DFT results

formula, space group, system, method, work function φ [eV], measured
titanium silicide (Ti5Si4), Pnma, "(001) face, terminated by half a layer of Ti over 2 Si, Si, Si, 4 Ti, 4 Ti, Si, Si, 2 Si, 2 Ti and 2 Si", r2SCAN meta-GGA, 4.2, -
calcium cobalt phosphide (Ca2Co6P5), I4/mmm, "(103) face, terminated by half a layer of Co over half a layer of P, P, half a layer of Co and P", r2SCAN meta-GGA, 4.4, -
intermetallic HfNi3 (0001), R-3m, terminated by Hf over 3 Ni, r2SCAN meta-GGA, 4.6, -
titanium tungsten boride (Ti3WB4), Pm, "(100) face, terminated by TiB over Ti", r2SCAN meta-GGA, 3.5, -
Co9Si4B2, I-42m, "(001) surface, ending in 2 Si over 8 Co", r2SCAN meta-GGA, 4.7, -
intermetallic RbAu5 (0001), P6/mmm, terminated by RbAu2 over 3 Au, r2SCAN meta-GGA, 2.9, -
intermetallic CoPt2 (001), I4/mmm, terminated by Pt over Co, r2SCAN meta-GGA, 5.2, -
TaTiGeC (10-11), P63mc, terminated by Ta over C, r2SCAN meta-GGA, 4.0, -
intermetallic GdV2Al20 (100), Fd-3m, terminated by 2 Al over 4 Al (out of GdAl4) and 2 Al, r2SCAN meta-GGA, 4.6, -
nickel rhodium sulfide (Ni2RhS4), Imma, "(101) face, terminated by Ni over Ni and 3 S", r2SCAN meta-GGA, 4.4, -
iridium silicide (Ir3Si7), Im-3m, "(110) face, terminated by IrSi over Si", r2SCAN meta-GGA, 4.9, -
intermetallic Co3Ru (10-11), P-6m2, terminated by Co over Co and Co, r2SCAN meta-GGA, 4.8, -
austenitic GaFeNi2 (110), -, terminated by GaFeNi2 over GaFeNi2, r2SCAN meta-GGA, 4.8, -
scandium zirconium oxide (Sc2ZrO), Cmmm, "(110) face, terminated by Sc over O", r2SCAN meta-GGA, 3.3, -
C14 Co2Ta (0001), P63/mmc, terminated by Ta over Co, r2SCAN meta-GGA, 4.4, -
Bi8Te3, R-3m, "(10-11) surface, ending in half a plane of Te over Bi, Bi, Te, Bi, Bi and Bi", r2SCAN+rVV10, 4.3, -
strontium ruthenium oxide (SrRuO3), R-3c, "(0001) face, terminated by SrO3 over Ru", r2SCAN meta-GGA, 4.4, SrRuO3 (Pnma): work function = 4.95 eV
lanthanum germanide (La5Ge6), Cmmm, "(001) face, terminated by half a layer of La2Ge4 over La3Ge2", r2SCAN meta-GGA, 3.2, -
intermetallic Sc2MgZr (101), P4/mmm, terminated by Zr over Sc, r2SCAN meta-GGA, 3.5, -
intermetallic WMnIr6 (001), P4/mmm, terminated by 4 Ir over WMnIr2, r2SCAN meta-GGA, 5.2, -
intermetallic Mg13Al14 (100), Im-3m, terminated by Al over 4 Al, r2SCAN meta-GGA, 3.9, -
intermetallic CaPdIn4 (010), Cmcm, terminated by 2 In over In, r2SCAN meta-GGA, 4.1, -
yttrium rhodium boride (YRh3B2), P6/mmm, "(0001) face, terminated by 3 Rh over YB2", r2SCAN meta-GGA, 4.9, -
lanthanum palladium oxide (LaPd2O4), I41/a, "(101) face, terminated by O over O and 3 Pd", r2SCAN meta-GGA, 5.8, -
SnCdCu2TeSe3 (20-1), Cm, terminated by Cu2TeSe over Sn, r2SCAN+rVV10, 5.5, -
cerium platinum aluminum germanide (CePtAl4Ge2), R-3m, "(0001) face, terminated by Al over Ge", r2SCAN meta-GGA, 4.1, -
manganese cobalt silicide (Mn3Co4Si), I4/mmm, "(114) face, terminated by Mn3Co4Si over Mn3Co4Si", r2SCAN meta-GGA, 4.5, -
SnNbS2, P63/mmc, "(0001) surface, ending in Sn over S", r2SCAN meta-GGA, 3.3, -
intermetallic TmIrSn (0001), P-62m, terminated by Tm3Ir over Ir2Sn3, r2SCAN meta-GGA, 3.2, -
Nb6SbTe, Pm-3, "(110) surface, ending in SbTe over 2 Nb", r2SCAN meta-GGA, 4.2, -
intermetallic HoAgPb (10-12), P63mc, terminated by half a layer of Ag over Pb, r2SCAN meta-GGA, 3.7, -
chalcopyrite SnZnN2 (001), I-42d, terminated by Zn (out of ZnSn) over 2 N, r2SCAN meta-GGA, 5.0, "SnZnN2 (Pna21): work function = 4.04 eV (film, (001) face, UPS)"